First-principles data

Within r²SCAN+U with independent particles and HSE06's gap, corundum-type Cr2O3 (lattice parameters and atomic positions from r2SCAN+U) is found to have a high-frequency dielectric constant of 5.11. In the lab, Cr2O3 (R-3c) shows an electronic permittivity of 6.5 (from n squared).

barium vanadium oxide (BaV6O11) (No. 194) was studied in DFT-PBE, where its shear modulus (isotropic average) equals 90.5 GPa, its effective isotropic Young modulus Y equals 234 GPa, its ν (polycrystalline) equals 0.292, its C11 equals 336 GPa, its C12 equals 150 GPa and its C13 equals 116 GPa.

lead oxide (PbO) (No. 129) was studied in PBE+D3, where its formation energy per atom equals -1.11 eV per atom. Measurements on PbO (P4/nmm) find a formation enthalpy of -217.3 kJ/mol, or -1.126 eV/atom (litharge, 298 K).

CuCrO2 (R-3m) was studied in BEEF-vdW, where its spin moment of chromium equals 2.42 Bohr magnetons. Measurements on CuCrO2 (R-3m) find an ordered moment of 2.8 μB (for Cr, give or take 0.2, the largest moment of an elliptical helix, at 5 K, by neutron diffraction, on a single crystal).

Within DFT (LDA), KSbSe2 (No. 2) is found to have a volume of 28.1 Å³/atom. As measured, it has a volume of 30.48 Å³/atom (diffraction).

Within DFT-PBEsol, diaspore (AlO(OH)) (No. 62) is found to have an incompressibility of 160 GPa. Experimentally, it has a bulk modulus of 145.3 GPa (ultrasonics by Haussühl).

D88 Zr5Si3 was studied in r²SCANh, where its volume equals 19.2 Å³/atom. In the lab, it shows a volume of 18.71 Å³/atom (diffraction).

Within PBE0, KYbSiS4 (No. 4) is found to have a formation energy per atom of -1.46 eV per atom.

Within RPBE, KYbW2O8 (C2/c) is found to have a formation energy per atom of -2.25 eV per atom.

Within PBE0, HgIn2Te4 (I-42m) is found to have a C33 of 35.8 GPa, a C44 of 17.8 GPa and a C66 of 25.3 GPa. Experiment gives HgIn2Te4 (I-42m) a C33 of 44.7 GPa (defect stannite, single crystal, ultrasonic pulse superposition), a C44 of 21.4 GPa (defect stannite, single crystal, 77 K, ultrasonic) and a C66 of 24.1 GPa (defect stannite, single crystal, 77 K, ultrasonic).

Within r²SCAN+D4, 1T-ZrSe2 (No. 164) is found to have a volume of 26.1 Å³/atom.

Within DFT-r2SCAN, NbAu2 intermetallic (No. 191) is found to have a lattice parameter a of 4.663 angstrom and a c lattice constant of 2.740 angstrom. Experimentally, it has a = 4.63, c = 2.73 Å (diffraction).

barite-type KClO4 was studied in r²SCAN0, where its total (electronic + ionic) dielectric constant equals 5.7. Experiment gives KClO4 (Pnma) a static permittivity of 5.9 (295 K, dielectric measurement at 2 MHz).

Within rev-vdW-DF2, barium iron selenide (BaFe2Se3) (No. 62) is found to have a spin moment of iron of 2.27 Bohr magnetons. Experimentally, it has an ordered moment of 2.8 μB (orthorhombic Pnma, powder, for Fe, neutron scattering).

orthorhombic Ni4B3 was studied in rVV10, where its volume equals 8.5 Å³/atom. Measurements on it find a volume of 8.36 Å³/atom (diffraction).

Within DFT-PBE, ytterbium iron oxide (YbFe2O4) (No. 166) is found to have a formation energy per atom of -1.84 eV per atom.